Calculated properties

[HSE06@PBE] monoclinic B3Al2As5(100) in C2, film 16.5 angstroms in thickness: calculated band gap = 1.47 eV
[HSE06@PBE] orthorhombic Si2As2O in Cmc2_1: calculated band gap = 1.67 eV
[PBE+D3(BJ)] rhombohedral ZrSSe in R3m, 2D sheet, thickness of 2 layers: calculated band gap = 0.50 eV; vs expt.: bulk ZrSSe (alloy, P-3m1): band gap = 1.32 eV (optical absorption)
[GGA-PBEsol] Hf2Pt2SeS7, 2D sheet: calculated band gap = 1.07 eV
[GGA-PBE] orthorhombic Ga2AlAsNP in C222_1: calculated band gap = 0.70 eV
[HSE06@PBE] corundum-type Ga2O3(0001), film 6.7 angstroms in thickness: calculated band gap = 4.87 eV; vs expt.: bulk Ga2O3 (α, corundum, R-3c): band gap = 5.1 eV
[HSE] Al5P3As2, slab cut parallel to the (100) plane, roughly 8 Å in thickness, a {110} face of the cubic parent, outermost arsenic substituted with nitrogen: calculated band gap = 2.05 eV
[SCAN] monoclinic InAlPSb in Pm: calculated band gap = 0.00 eV
[PBE0@PBE] trigonal GaAl5N6(10-10) in P31m, film 4.7 angstroms in thickness: calculated band gap = 3.84 eV
[r²SCAN] orthorhombic PtNiGeSi(100) in Pmn2_1, film 7.1 angstroms in thickness: calculated band gap = 0.00 eV
[AM05] monoclinic Ti2CSi(100) in P2_1/m, film 9.3 angstroms in thickness: calculated band gap = 0.00 eV
[r²SCAN] trigonal GaAlInH9 in P3m1: calculated band gap = 0.00 eV